Computed values

When the neutral antimony vacancy (V_Sb) in trigonal Ge2SbScTe5 (P3m1, #156) (36 atoms per supercell) is calculated with rVV10, the mean radial displacement of the defect's first coordination shell (positive outward) is -0.093 Å and the maximum host-atom displacement is 0.206 Å. We ran r²SCAN on monoclinic HgTe6Zn5 (010) (Cm, #8) (6.5-Å-thick slab) and found that its ionisation energy is 5.39 eV. When rhombohedral C2HfZr (10-10) (R-3m, #166) (5.7-Å-thick slab) is calculated with GGA-PBEsol, the average nearest-neighbour interatomic distance is 2.133 Å, the slab thickness between the outermost nuclei is 4.368 Å and the separation of the closest pair of atoms is 2.117 Å. When sulfur on the nitrogen site (S_N) (next to 6 Nb) in hexagonal N4Nb3Ta (P-6m2, #187) (1 of 16 replaced) is calculated with GGA-PBEsol, the unit-cell parameter a is 2.957 Å, the unit-cell parameter c is 11.55 Å, the ⟨d_NN⟩ (dopant site, 6-fold coordination) is 2.326 Å and the ΔV_atom/V_atom is 2.643 %. We ran r²SCAN on triclinic CdIn2S3Se (P1, #1) and found that its hole effective mass (harmonic mean over directions) is 0.472 m₀ and its ΔE_mix vs. I-4 CdIn2Se4 and I-4 CdIn2S4 is 1.653 meV per atom. We ran GGA-PBEsol on orthorhombic CuHf2Ni (010) (Amm2, #38) (4.8-Å-thick slab) and found that its average nearest-neighbour interatomic distance is 2.549 Å, its slab thickness between the outermost nuclei is 3.495 Å and its separation of the closest pair of atoms is 2.489 Å. We ran revPBE+D3(BJ) on rhombohedral As2GaIn4Sb3 (11-20) (R3m, #160) (6.8-Å-thick slab) and found that its ionisation energy is 4.70 eV. When a neutral zirconium-on-hafnium antisite (Zr_Hf) in hexagonal HfZr3 (P-6m2, #187) (36-atom simulation cell, Zr-rich chemical potentials) is calculated with PET-OMat-S (machine-learned potential), the formation energy E_f is 0.00 eV. We ran GGA-PBE on a (001) film of Fe (about 10 Å thick, with Mn for the outermost Fe) and found that its DOS within ~0.2 eV of E_F is 1.050 states/eV per atom, its spin polarization ratio near the Fermi energy is 43.69 % and its highest spin moment of any atom is 3.431 μB. When orthorhombic O5Ta2 (010) (Pmmn, #59) (19.7-Å-thick slab) is calculated with PET-OMAD-S (machine-learned potential) (remark: doubtful), the surface energy per unit area is 0.76 J/m^2. When the neutral selenium vacancy (V_Se) (next to 3 Bi) in rhombohedral BiSbSe3 (R3m, #160) (35-atom supercell, referenced to the pure elements) is calculated with SevenNet-0+D3(BJ) (machine-learned potential), the formation energy E_f is 1.30 eV. We ran GGA-PBEsol on the neutral copper vacancy (V_Cu) in rhombohedral Cu3KO2 (R-3m, #166) (24 atoms per supercell) and found that its mean radial displacement of the defect's first coordination shell (positive outward) is 0.290 Å and its maximum host-atom displacement is 1.008 Å. When monoclinic AlO4P (001) (P21, #4) (4.5-Å-thick slab) is calculated with HSE06@PBE, the electron affinity (EA) is 2.29 eV. We ran rSCAN on orthorhombic Ge2O6Ti (C222, #21) (remark: doubtful: it includes the strain energy of another functional's geometry) and found that its ΔE_mix vs. P6222 TiO2 and P6222 GeO2 is -17.16 meV per atom. We ran GGA-PBEsol on CuPt-ordered GaInSb2 (11-20) (6.7-Å-thick slab) (remark: doubtful: the gap is so narrow that the bands may be crossed or inverted) and found that its calculated band-gap energy is 0.02 eV. Experiment gives bulk Ga0.5In0.5Sb (alloy, F-43m) a band gap of 0.43 eV. We ran r²SCAN on aluminum on the silicon site (Al_Si) (next to 4 Mo, 2 Si and 4 W) in monoclinic Mo3Si3W2 (C2/c, #15) (1 of 12 replaced) and found that its unit-cell parameter a is 10.83 Å, its cell parameter along the b axis is 9.662 Å, its unit-cell parameter c is 4.908 Å, its ⟨d_NN⟩ (dopant site, 10-fold coordination) is 2.589 Å and its ΔV_atom/V_atom is 0.562 %. When trigonal CGeSi4 (11-20) (P3m1, #156) (3.6-Å-thick slab) is calculated with MS2, the calculated minimum direct energy gap is 1.021 eV. We ran r²SCAN on orthorhombic GeHfTe4 (Cmc21, #36) and found that its calculated minimum direct energy gap is 0.728 eV. We ran r²SCAN on selenium on the antimony site (Se_Sb) in cubic Al4As3Sb (P-43m, #215) (1 of 4 replaced) and found that its ΔE_sub is -0.38 eV. When orthorhombic Mo3S6Se2W (Pmm2, #25) is calculated with HSE, the calculated widest gap in the density of states around E_F is 1.432 eV and the calculated HOMO-LUMO gap is 1.432 eV. We ran HSE06@PBE on rhombohedral PbS2Zn (R3m, #160) and found that its calculated band-gap energy is 1.55 eV. We ran r²SCAN on zincblende GaSb (F-43m, #216) (remark: doubtful: it includes the strain energy of another functional's geometry) and found that its formation energy per atom is -0.23 eV atom⁻¹. When it is measured, the formation enthalpy is -41.9 kJ/mol, or -0.217 eV per atom. We ran DFT-LDA on the (100) surface of NbTi (Cmmm) (4.8 Å film) and found that its DOS within ~0.2 eV of E_F is 1.476 states/eV per atom. We ran MACE-MPA-0 (machine-learned potential) on CoPdNi (P3m1) and found that its B_0 is 188 GPa.